Task: estimate the r2SCAN meta-GGA result for triclinic InGa5As2P4 [P1].
Answer: calculated bandgap 1.4 eV

Task: estimate the GGA-PBE result for the tetragonal Sr2HfZrO6(100) surface [I4/m] (film 11.6 angstroms in thickness).
Answer: calculated bandgap 3.9 eV

Q: What does HSE03 give for the tetragonal NaMgAs(001) surface [P4/nmm] (film 7.2 angstroms in thickness)?
A: The calculated bandgap is 1.5 eV.

As measured, bulk CuInTe2 (chalcopyrite, I-42d) has a band gap of 0.95 eV (298 K).
Q: What does HSE06 hybrid DFT give for a 2D sheet of tetragonal copper indium telluride [P-4m2] (5 monolayers)?
A: The calculated bandgap is 0.9 eV.

When PtS2 (1T layered, P-3m1) is measured, the band gap is 1.03 eV (few layers, film, 3.8 nm, 77 K, STS).
Task: estimate the DFT-LDA result for a 2D sheet of trigonal platinum(IV) sulfide [P-3m1] (4 monolayers).
Answer: calculated bandgap 0.3 eV

Q: What does HSE06@PBE give for the (11-20) surface of InGaAlAs3 [P3m1] (6.2 Å film)?
A: The calculated bandgap is 1.0 eV.

Measurements on bulk CaCl2 (Pnnm) find a band gap of 10.5 eV (single crystal, XPS and quantum yield).
Task: estimate the HSE06 hybrid DFT result for the orthorhombic calcium chloride(001) surface [Pnnm] (film 4.1 angstroms in thickness).
Answer: calculated bandgap 6.8 eV

Task: estimate the r2SCAN+rVV10 result for the cubic thorium monoantimonide(001) surface [Fm-3m] (film 15.7 angstroms in thickness).
Answer: calculated bandgap 0.0 eV

Task: estimate the HSE06@PBE result for a (11-20) slab of ordered Mg0.5Zn0.5Se (thickness t ≈ 8 Å).
Answer: calculated bandgap 3.4 eV

Q: What does HSE06 hybrid DFT give for the arsenopyrite-type RuSbS(001) surface (film 11.5 angstroms in thickness)?
A: The calculated bandgap is 0.0 eV.

Task: estimate the HSE06@PBE result for Rb4B4Se9S3 [P1].
Answer: calculated bandgap 2.7 eV

Task: estimate the DFT-LDA result for the trigonal Al3NPAs(11-20) surface [P3m1] (film 3.7 angstroms in thickness).
Answer: calculated bandgap 1.6 eV

Experimentally, In0.75Ga0.25P (P63mc) has a band gap of 1.6 eV (nanostructure, 10 K, photoluminescence assigned to band-to-band emission).
Task: estimate the PBEsol+D3 result for cubic ordered In0.75Ga0.25P [P-43m].
Answer: calculated bandgap 0.9 eV

Q: What does r2SCAN meta-GGA give for the tetragonal LiLaTiO4(100) surface [P4/nmm] (film 3.8 angstroms in thickness)?
A: The calculated bandgap is 4.0 eV.

Task: estimate the PBE+D3(BJ) result for a 2D sheet of monoclinic BiIn2SbTe6 [Cm] (layer count 1) (remark: doubtful: the gap is so narrow that the bands may be crossed or inverted).
Answer: calculated bandgap 0.1 eV

Task: estimate the GGA-PBEsol result for InAl2N3 [Cmc21].
Answer: calculated bandgap 1.8 eV